Ta4WTi2C7 [Cm] by PET-MAD-S 1.6 (machine-learned potential) → V/N 11 Å³ per atom
ZnTaO3 [Pm-3m] by SevenNet-0 (machine-learned potential) → V/N 13 Å³ per atom
BiPb$_2$TaO$_6$ [Amm2, orthorhombic] by DFT-PBE → V/N 18 Å³ per atom
Sr$_2$NbTiO$_6$ [P4/mmm, tetragonal], +4.5% biaxial strain in the (100) plane by PET-OMAD-S (machine-learned potential) → V/N 13 Å³ per atom
Sr$_2$ZrNbO$_6$ [P4/mmm, tetragonal] by SevenNet-l3i5 (machine-learned potential) → V/N 14 Å³ per atom
Al$_6$P$_5$As [P$\bar{4}$m2, tetragonal], at 4 GPa by PBE+D3(BJ) → V/N 20 Å³ per atom
YSc$_6$InN$_8$ [C2/m, monoclinic] by DFT-PBEsol → V/N 12 Å³ per atom
orthorhombic BaTiO$_3$ by DFT (LDA) → V/N 12 Å³ per atom [measured: volume 12.87 Å³/atom (diffraction)]
PbSb$_2$O$_6$ [P$\bar{3}$1m, trigonal] by DFT-PBE → V/N 15 Å³ per atom [measured: volume 14.54 Å³/atom (diffraction)]
W$_2$CoAl$_5$ [P4/mmm, tetragonal] by MACE-MPA-0 (machine-learned potential) → V/N 14 Å³ per atom
rhombohedral perovskite KNbO$_3$, started as R3m by r2SCAN+D3(BJ)-ATM → V/N 13 Å³ per atom [measured: KNbO3 (P4mm): volume 12.98 Å³/atom (diffraction)]
alpha-CsPbI3 [Pm-3m] by DFT-PBE → V/N 53 Å³ per atom [measured: CsPbI3 (Pnma): volume 44.39 Å³/atom (293 K, diffraction)]
Ge$_3$C [R3m, rhombohedral] by DFT-PBEsol → V/N 17 Å³ per atom
Fe$_{12}$Ni$_{11}$C$_6$ [Fm$\bar{3}$m, cubic] by DFT-PBE → V/N 10 Å³ per atom
RuPd2NiSi4 [Pm], +2.4% uniaxial strain along [100] by DFT-PBE → V/N 14 Å³ per atom
Cr$_3$GeP [P$\bar{4}$2$_1$m, tetragonal] by DFT-PBEsol → V/N 14 Å³ per atom
CsLiCrO$_4$ [F$\bar{4}$3m, cubic], +3% biaxial strain in the (111) plane by DFT-PBEsol → V/N 20 Å³ per atom
SrGd$_2$Si$_2$Se$_8$ [Cc, monoclinic] by PBE+U → V/N 27 Å³ per atom
GeC [P3m1], -1.5% biaxial strain in the (0001) plane by GFN1-xTB (tight binding) → V/N 12 Å³ per atom
HfTi$_2$TaSi$_8$ [Pm, monoclinic], at 4 GPa by PET-MAD-S 1.6 (machine-learned potential) → V/N 14 Å³ per atom
Li$_2$BiNbO$_6$ [R$\bar{3}$, rhombohedral] by DFT-PBE → V/N 12 Å³ per atom
RbSbO$_2$ [C2/c, monoclinic] by SevenNet-0 (machine-learned potential) → V/N 22 Å³ per atom
InScO$_3$ [P3m1, trigonal], -2.4% biaxial strain in the (11-20) plane by DFT-PBEsol → V/N 11 Å³ per atom
ZnTe, -3% biaxial strain in the (110) plane by DFT (LDA) → V/N 26 Å³ per atom [measured: unstrained ZnTe (F-43m): volume 28.22 Å³/atom (diffraction)]